Computed values

| compound | space group | case | observed | theory | bulk modulus [GPa] |
|---|---|---|---|---|---|
| KYSn2O6 | P4/mmm | - | - | MACE-MPA-0 (machine-learned potential) | 153 |
| cubic palladium | Fm3̄m, cubic | - | bulk modulus 190 GPa (powder, X-ray diffraction in a diamond anvil cell to 80 GPa) | EAM (force field) | 195 |
| tetragonal Pb₄TiRuTa₂O₁₂ | I4/mmm, tetragonal | - | - | MACE-MPA-0 (machine-learned potential) | 169 |
| tetragonal WCrO₆ | P4/mmm, tetragonal | - | - | PET-OMat-S (machine-learned potential) | 141 |
| monoclinic Zr₇C₃N₄ | C2/m, monoclinic | - | - | MACE-MPA-0 (machine-learned potential) | 254 |
| In2GaAlSb4 | R3m | - | - | DFT (PBE) | 41 |
| monoclinic Sc₃In₂GaN₆ | C2/m, monoclinic | - | - | PET-OMAD-S (machine-learned potential) | 192 |
| spinel trizirconium tetranitride | - | - | Zr3N4 (I-43d): bulk modulus 213 GPa (equation of state) | PET-MAD-S 1.6+D3(BJ) (machine-learned potential) | 221 |
| orthorhombic Sc₂YInN₄ | Pmm2, orthorhombic | - | - | DFT (PBEsol) | 189 |
| orthorhombic LuVHg | Fmm2, orthorhombic | - | - | DFT (PBEsol) | 85 |
| cubic aluminium antimonide | F4̄3m, cubic | - | bulk modulus 58.17 GPa | PET-MAD-S 1.6 (machine-learned potential) | 51 |
| ThBi | Pm-3m | - | - | DFT (PBEsol) | 82 |
| KLaTi2O6 | Fm-3m | - | - | DFT (r2SCAN) | 197 |
| cubic barium zirconium oxide | Pm3̄m, cubic | initial space group R3m | - | rigid-ion Morse (force field) | 180 |
| NbMo | Pm-3m | - | - | DFT (PBE) | 216 |
| tetragonal NbAu | P4/nmm, tetragonal | - | - | MACE-MPA-0 (machine-learned potential) | 140 |